Calculated properties

P2Se5 (P2_1/c, No. 14) was studied in DFT (PBE), where its average volume per atom equals 33 Å³/atom. When P2Se5 (P21/c) is measured, the volume is 26.97 Å³/atom (295 K, diffraction).
Within B3LYP, LaNi12B6 (Cmc2_1, No. 36) is found to have a magnetic moment of 0.0 μ_B/atom.
La3CuGeSe7 (P6_3, No. 173) was studied in DFT-LDA, where its formation enthalpy equals -1.4 eV atom⁻¹.
Ru2VGe (Fm-3m, No. 225) was studied in SCAN, where its average volume per atom equals 13 Å³/atom.
B2 ZrCo was studied in revPBE, where its cell length a equals 3.216 Å. In experiments on ZrCo (Pm-3m), a = 3.194 Å (diffraction).
Within DFT (PBE), GdPd (Cmcm) is found to have an average volume per atom of 23 Å³/atom. Experimentally, it has a volume of 22.41 Å³/atom (diffraction).
BaMn2P2 (I4/mmm, No. 139) was studied in r2SCAN meta-GGA, where its cell length a equals 4.036 Å and its lattice constant c equals 13.070 Å. In experiments on it, a = 4.038, c = 13.065 Å (ThCr2Si2-type tetragonal, 300 K, powder XRD).
Within DFT (PBE), InSb2S4Cl (C2/m) is found to have a computed E_gap of 1.6 eV. When it is measured, the band gap is 1.8 eV (UV-vis diffuse reflectance).
Within MS2, Heusler Cu2MnIn is found to have a magnetic moment of 1.0 μ_B/atom. As measured, it has a saturation moment per atom of 0.988 μB (Heusler, 0 K).
Within r²SCAN0, BaMn2Sb2 (I4/mmm, No. 139) is found to have a cell length a of 4.478 Å and a lattice constant c of 14.619 Å. When it is measured, a = 4.39, c = 14.28 Å (single crystal, 6 K, single-crystal neutron diffraction).
α-MnMoO4 was studied in HSEsol, where its average volume per atom equals 14 Å³/atom. As measured, it has a volume of 14.23 Å³/atom (diffraction).
NaYbP2S6 (P-1, No. 2) was studied in r²SCAN+rVV10, corrected for spin-orbit coupling, where its formation enthalpy equals -1.0 eV atom⁻¹.